{"compound": "H2Na2OTe", "space_group": "Pm", "method": "SevenNet-0 (machine-learned potential)", "remark": "without LO-TO splitting", "highest phonon wavenumber at q = 0 (without LO–TO splitting) [1/cm]": 3745}
{"compound": "t-hafnium oxide", "system": "(001) in-plane biaxial strain of +2.25%", "method": "PET-OMAD-S (machine-learned potential)", "average volume per atom [Å³/atom]": 11.3, "observed": "unstrained HfO2 (P21/c): volume = 11.53 Å³/atom (diffraction)"}